{"formula": "2H-zinc sulfide", "xc": "r²SCAN+rVV10", "volume per atom [Å³/atom]": 19.4, "measured": "volume 19.81 Å³/atom (diffraction)"}
{"formula": "TaKSe2", "sg": "No. 194", "case": "temperature: 300", "xc": "HSE06 hybrid DFT", "phonon thermal conductivity along c at 300 K from Boltzmann transport calculations with the HSE06 hybrid functional [W/(m·K)]": 2.72}
{"formula": "Hg2SeS", "sg": "P3m1", "xc": "r2SCAN meta-GGA", "formation enthalpy [eV per atom]": -0.22}
{"formula": "Mn2SrO3", "sg": "No. 71", "xc": "harmonic phonons (r²SCAN+U, with PBEsol+U's Born charges)", "lowest q = 0 optical phonon wavenumber at the r2SCAN+U level (negative for an unstable mode) [cm-1]": 94, "r2SCAN+U maximum zone-center phonon frequency without the nonanalytic correction [cm-1]": 556, "lowest phonon frequency at cell-doubling wave vectors (r2SCAN+U, negative if imaginary) [cm-1]": 60, "r2SCAN+U most negative phonon frequency (0 if no imaginary modes) [cm-1]": 0, "maximum phonon frequency ω_max calculated with r²SCAN+U [cm-1]": 620, "⟨ωph⟩ (r2SCAN+U) [cm-1]": 262}
{"formula": "AlBe2LiGe4S8Cl8", "sg": "No. 1", "xc": "HSE06 hybrid DFT", "calculated minimum vertical gap between the valence and conduction bands [eV]": 4.04}
{"formula": "NbSiO4", "sg": "No. 141", "xc": "r2SCAN meta-GGA", "formation enthalpy [eV per atom]": -2.81}
{"formula": "Mg3Na6As4S12", "sg": "No. 219", "case": "spin-restricted", "xc": "HSE06 hybrid DFT", "calculated band-gap energy [eV]": 2.45}
{"formula": "(211) AuIrDy2 surface", "sg": "No. 225", "xc": "r2SCAN meta-GGA", "specific surface energy [J/m^2]": 1.24}
{"formula": "(100) Be2CoSi3 surface", "sg": "No. 108", "case": "spin-restricted", "xc": "r2SCAN meta-GGA", "specific surface energy [J/m^2]": 1.02}
{"formula": "Cu2GeO3", "sg": "No. 12", "xc": "HSE06 hybrid DFT", "calculated band-gap energy [eV]": 1.52}
{"formula": "Al4ZnAg", "sg": "No. 194", "xc": "r²SCAN, from the optical spectrum", "ωp,intra [eV]": 8.30}
{"formula": "AlCoCu2O4", "sg": "No. 164", "case": "temperature: 300", "xc": "r2SCAN meta-GGA", "maximum directional lattice thermal conductivity at 300 K from the Boltzmann transport equation with r2SCAN [W/(m·K)]": 85.22, "isotope-pure κph at T = 300 K, averaged over directions (BTE, r2SCAN) [W/(m·K)]": 78.91, "r2SCAN BTE 4ph share of heat-carrying phonon scattering at T = 300 K [%]": 7.8, "phonon MFP at 50% of cumulative κL at 300 K from the Boltzmann transport equation with r2SCAN [nm]": 104.0, "lattice thermal conductivity κa at 300 K from r2SCAN BTE calculations [W/(m·K)]": 73.65, "κL along b at 300 K (r2SCAN, phonon BTE) [W/(m·K)]": 73.65}
{"formula": "Ba3Si4C2", "sg": "No. 140", "xc": "r²SCAN+rVV10", "net spin moment [Bohr magnetons per atom]": 0.00}
{"formula": "(100) NiBe2O3 surface", "sg": "No. 115", "case": "spin-restricted", "xc": "r2SCAN meta-GGA", "remark": "may be polar", "specific surface energy [J/m^2]": 1.84}
{"formula": "Be10TiSc", "sg": "No. 191", "xc": "r2SCAN meta-GGA", "volume per atom [Å³/atom]": 9.9}
{"formula": "(10-1) FeLaGe2O7 surface", "sg": "No. 14", "xc": "r²SCAN+U", "specific surface energy [J/m^2]": 1.02}
{"formula": "OsNiTe4", "sg": "No. 14", "xc": "DFT (PBEsol)", "mass per unit volume [g/cc]": 9.76, "N(EF) [per eV per atom]": 0.63}
{"formula": "indium nitride", "sg": "No. 61", "case": "gap: G0W0, wavelength: 193, period: 100, width: 30, height: 150", "xc": "r²SCAN with the gap of G₀W₀@r²SCAN, with independent particles", "film refractive index at 193 nm": 1.99, "Im(ñ) of the film at 193 nm": 1.15}
{"formula": "CuBe2AlTe4", "sg": "I-4", "xc": "DD-RSH-CAM with spin-orbit coupling", "calculated band-gap energy [eV]": 2.36}
{"formula": "Y3SiC", "sg": "No. 221", "xc": "r2SCAN meta-GGA", "net spin moment [Bohr magnetons per atom]": 0.00}
{"formula": "Y2ThSi12O4", "sg": "R-3m", "case": "(10-14) surface", "xc": "r2SCAN meta-GGA", "specific surface energy [J/m^2]": 1.36}
{"formula": "(100) Li2GeV2O8 surface", "sg": "No. 81", "xc": "r2SCAN meta-GGA", "specific surface energy [J/m^2]": 0.45}
{"formula": "OsFePb2O6", "sg": "No. 107", "xc": "HSE06 hybrid DFT", "formation enthalpy [eV per atom]": -1.18}
{"formula": "TiZr2Cl6", "sg": "No. 176", "xc": "r²SCAN+U+rVV10", "calculated band-gap energy [eV]": 1.08}